DFT-r2SCAN gives tetragonal Zr2AsO2 (space group I4/mmm, No. 139) a highest magnetic moment on any atom of 0.15 Bohr magnetons, a magnetic polarization J of 0.00 T and a ferromagnetic stabilization energy relative to the lowest competing magnetic order of -16 meV per magnetic atom.

DFT-r2SCAN predicts that beta-MnNi has a highest magnetic moment on any atom of 3.78 Bohr magnetons, a magnetic polarization J of 2.25 T, an absolute DOS spin polarization at EF of 39 % and a ferromagnetic stabilization energy relative to the lowest competing magnetic order of 139 meV per magnetic atom.

DFT-r2SCAN gives tetragonal Ca2FeAlPO3 (space group P4/nmm, No. 129) a highest magnetic moment on any atom of 2.26 Bohr magnetons, a magnetic polarization J of 0.00 T and a ferromagnetic stabilization energy relative to the lowest competing magnetic order of -160 meV per magnetic atom.

r²SCAN+U predicts that CuNiV4O12 (space group C2) (remark: the magnetic order is undecided) has a highest magnetic moment on any atom of 1.68 Bohr magnetons, a magnetic polarization J of 0.15 T and a ferromagnetic stabilization energy relative to the lowest competing magnetic order of 0.0 meV per magnetic atom.

r²SCAN+rVV10 gives rhombohedral Co4Ni3 (space group R-3m, No. 166) a highest magnetic moment on any atom of 1.95 Bohr magnetons, a magnetic polarization J of 1.47 T, an absolute DOS spin polarization at EF of 69 % and a ferromagnetic stabilization energy relative to the lowest competing magnetic order of 47 meV per magnetic atom.

r²SCAN+U predicts that monoclinic LaCrPO6 (space group Cc, No. 9) (remark: the magnetic order is undecided) has a highest magnetic moment on any atom of 1.69 Bohr magnetons, a magnetic polarization J of 0.22 T and a ferromagnetic stabilization energy relative to the lowest competing magnetic order of 0.0 meV per magnetic atom.

DFT-r2SCAN predicts that WCrB2 (space group Amm2) has a highest magnetic moment on any atom of 1.53 Bohr magnetons, a magnetic polarization J of 0.00 T, an absolute DOS spin polarization at EF of 0.00 % and a ferromagnetic stabilization energy relative to the lowest competing magnetic order of -65 meV per magnetic atom.

DFT-r2SCAN gives rhombohedral AuCrS2 (space group R-3m, No. 166) a highest magnetic moment on any atom of 2.74 Bohr magnetons, a magnetic polarization J of 0.00 T and a ferromagnetic stabilization energy relative to the lowest competing magnetic order of -5 meV per magnetic atom.

r²SCAN+U predicts that triclinic CrZr2O6 (space group P-1, No. 2) has a highest magnetic moment on any atom of 1.85 Bohr magnetons, a magnetic polarization J of 0.24 T and a ferromagnetic stabilization energy relative to the lowest competing magnetic order of 1 meV per magnetic atom.

r²SCAN+U gives MgFeCrO4 (space group Imma) a highest magnetic moment on any atom of 4.01 Bohr magnetons, a magnetic polarization J of 0.31 T and a ferromagnetic stabilization energy relative to the lowest competing magnetic order of -38 meV per magnetic atom.

r²SCAN+rVV10 gives Ho10Tl3Bi3 (space group P-62m) (remark: 4f moments left out; the magnetic order is undecided) a highest magnetic moment on any atom of 0.08 Bohr magnetons, a magnetic polarization J of 0.03 T, an absolute DOS spin polarization at EF of 16 % and a ferromagnetic stabilization energy relative to the lowest competing magnetic order of 2 meV per magnetic atom.

DFT-r2SCAN predicts that rhombohedral SrV4S8 (space group R3m, No. 160) has a highest magnetic moment on any atom of 1.60 Bohr magnetons, a magnetic polarization J of 0.27 T and a ferromagnetic stabilization energy relative to the lowest competing magnetic order of 25 meV per magnetic atom.

DFT-r2SCAN predicts that orthorhombic Ag2MnSnS4 (space group Pmn21, No. 31) has a highest magnetic moment on any atom of 4.18 Bohr magnetons, a magnetic polarization J of 0.00 T and a ferromagnetic stabilization energy relative to the lowest competing magnetic order of -7 meV per magnetic atom.

r²SCAN+U gives triclinic Mg2V4O9 (space group P-1, No. 2) a highest magnetic moment on any atom of 1.44 Bohr magnetons, a magnetic polarization J of 0.47 T and a ferromagnetic stabilization energy relative to the lowest competing magnetic order of 7 meV per magnetic atom.

r²SCAN+U gives β-CsCoO2 a highest magnetic moment on any atom of 2.70 Bohr magnetons, a magnetic polarization J of 0.00 T and a ferromagnetic stabilization energy relative to the lowest competing magnetic order of -208 meV per magnetic atom. Experimentally, CsCoO2 (Cmce) has an ordered moment of 2.628 μB (for Co, 300 K, neutron powder diffraction).

r²SCAN+U gives orthorhombic La2CoO4 (space group Cmce, No. 64) a highest magnetic moment on any atom of 2.48 Bohr magnetons, a magnetic polarization J of 0.00 T and a ferromagnetic stabilization energy relative to the lowest competing magnetic order of -80 meV per magnetic atom. Measurements on it find an ordered moment of 2.9 μB (for Co).

r²SCAN+U predicts that monoclinic Cr2P4O13 (space group P21/c, No. 14) (remark: the magnetic order is undecided) has a highest magnetic moment on any atom of 2.41 Bohr magnetons, a magnetic polarization J of 0.31 T and a ferromagnetic stabilization energy relative to the lowest competing magnetic order of -1 meV per magnetic atom.

DFT-HSE06 predicts that TbCrO4 (space group I41/amd) (remark: 4f moments left out; the magnetic order is undecided) has a highest magnetic moment on any atom of 0.77 Bohr magnetons, a magnetic polarization J of 0.15 T and a ferromagnetic stabilization energy relative to the lowest competing magnetic order of 1 meV per magnetic atom. When TbCrO4 (I41/a) is measured, the ordered moment is 8.97 μB (for Tb, 2 K, neutron powder diffraction).

r²SCAN+U gives monoclinic Mg2VO3 (space group C2/m, No. 12) a highest magnetic moment on any atom of 2.19 Bohr magnetons, a magnetic polarization J of 0.00 T and a ferromagnetic stabilization energy relative to the lowest competing magnetic order of -202 meV per magnetic atom.

r²SCAN+U predicts that monoclinic Na4Cu3FeO8 (space group C2/m, No. 12) (remark: the magnetic order is undecided) has a highest magnetic moment on any atom of 3.19 Bohr magnetons, a magnetic polarization J of 0.33 T, an absolute DOS spin polarization at EF of 99 % and a ferromagnetic stabilization energy relative to the lowest competing magnetic order of -1 meV per magnetic atom.

DFT-r2SCAN predicts that rhombohedral NaFe4As2 (space group R-3m, No. 166) (remark: the magnetic order is undecided) has a highest magnetic moment on any atom of 2.82 Bohr magnetons, a magnetic polarization J of 0.00 T, an absolute DOS spin polarization at EF of 0.00 % and a ferromagnetic stabilization energy relative to the lowest competing magnetic order of -2 meV per magnetic atom.

r²SCAN+U gives monoclinic Ba2GdMoO6 (space group C2/m, No. 12) a highest magnetic moment on any atom of 6.83 Bohr magnetons, a magnetic polarization J of 0.00 T and a ferromagnetic stabilization energy relative to the lowest competing magnetic order of -9 meV per magnetic atom.

DFT-r2SCAN gives tetragonal MnSi2 (space group P4/mmm, No. 123) a highest magnetic moment on any atom of 0.78 Bohr magnetons, a magnetic polarization J of 0.00 T, an absolute DOS spin polarization at EF of 0.00 % and a ferromagnetic stabilization energy relative to the lowest competing magnetic order of -13 meV per magnetic atom.

r²SCAN+U predicts that NiMnIn2O6 (space group P21/c) has a highest magnetic moment on any atom of 2.74 Bohr magnetons, a magnetic polarization J of 0.56 T and a ferromagnetic stabilization energy relative to the lowest competing magnetic order of 9 meV per magnetic atom. In the lab, it shows an ordered moment of 3 μB (for Mn, 1.5 K, neutron powder diffraction).